DFT results

At the r²SCAN level, calcium orthostannate (Cmce, #64) shows a me* along a of 0.38 m_e, a me* along c of 0.42 m_e and a me* along b of 0.55 m_e.
According to r2SCAN+U, Tl₂HgNpBr₈ (thallium mercury neptunium bromide) (P2/m, #10) has a 5f-projected electron count per Np site in the occupied bands of 3.8, a mean energy of the filled neptunium 5f states measured from the valence band edge of -1.28 eV, a 4p-projected electron count per Br site in the occupied bands of 5.3 and a mean energy of the filled bromine 4p states measured from the valence band edge of -1.52 eV.
At the r2SCAN+rVV10 level, K2TlVTe4 (I-42m) shows a mean energy of the filled vanadium 3d states measured from the valence band edge of -1.55 eV, a 5s-projected electron count per Te site in the occupied bands of 1.8, a mean energy of the filled tellurium 5s states measured from the valence band edge of -10.16 eV, a 5p-projected electron count per Te site in the occupied bands of 4.6 and a mean energy of the filled tellurium 5p states measured from the valence band edge of -1.61 eV.
At the r2SCAN+rVV10 level, Na₃Nd₂YTe₆ (sodium neodymium yttrium telluride) (C2/m, #12) shows a volume of 32.3 Å3/atom.
At the r²SCAN level, Sr₂ZrPd₃Sb₄ (strontium zirconium palladium antimonide) (P4̄m2, #115) shows an average interband ε₂ between 800 and 2500 nm of 13.
According to r2SCAN+rVV10, ZrNBr (Pmmn) has a volume of 21.5 Å3/atom. When it is measured, the volume is 21.37 Å³/atom (diffraction).
According to r2SCAN+rVV10, CuSbS2 (P-1) has a modulus of the antimony nuclear quadrupole coupling e²Qq/h of 272 MHz and a maximum antimony nuclear quadrupole resonance (NQR) frequency of 79.1 MHz.
At the r²SCAN level, La₄O₃N (Pm3̄m, #221) shows a volume-normalized absorption cross section of a small nanosphere in water (400–700 nm) of 52 μm²/μm³ and a volume-normalized absorption cross section of a small nanosphere in water (700–1350 nm) of 5.3 μm²/μm³.
According to r2SCAN+SOC, strontium hydroxide iodide (C2/m, #12) has a magnitude of the valence-band spin splitting of 0.00 meV, a valence-band spin-splitting strength αv of 0.00 eV Å, a spin splitting ΔCB of 0.00 meV and a SOC-induced spin-splitting parameter α (conduction band) of 0.00 eV Å.
At the r²SCAN level, Mn₂CuGe₂ (manganese copper germanide) (Pmma, #51) shows a normalized volume derivative of the magnetic moment, (V/M)(dM/dV) of 1.24 and an inverse volume compressibility of 96.1 GPa.
At the r²SCAN level, the 193Ir Mössbauer effect in W-Ru-Ir compound W₃Ru₃Ir₂ (Pmmm, #47) shows an isomeric shift of iridium referred to Ir metal of 1.11 mm/s.
According to r2SCAN+rVV10, Cs₂MgPu₂Se₆ (cesium magnesium plutonium selenide) (C2/m, #12) has a magnetic moment per atom of 0.73 μ_B/atom.
At the r²SCAN level, Nb₄InC₂P (P6̄m2, #187) shows a N(EF) of 0.46 per eV per atom.
At the r2SCAN+U+rVV10 level, K₂FeCl₄ (potassium iron chloride) (P2₁, #4) shows a hole effective mass along the b axis of 11 m_e and an effective mass of holes in the a direction of 16 m_e.
According to r2SCAN+rVV10, Rb₃Sr₂UTe₆ (rubidium strontium uranium telluride) (C2/m, #12) has a maximum sphere-projected spin moment of 1.70 μ_B.
At the r²SCAN level, the Ag-Au-Bi compound Ag₆AuBi (P6̄m2, #187) shows a mean net atomic charge of Ag from Bader analysis of 0.04 e, a mean net atomic charge of Au from Bader analysis of -0.41 e and a mean net atomic charge of Bi from Bader analysis of 0.15 e.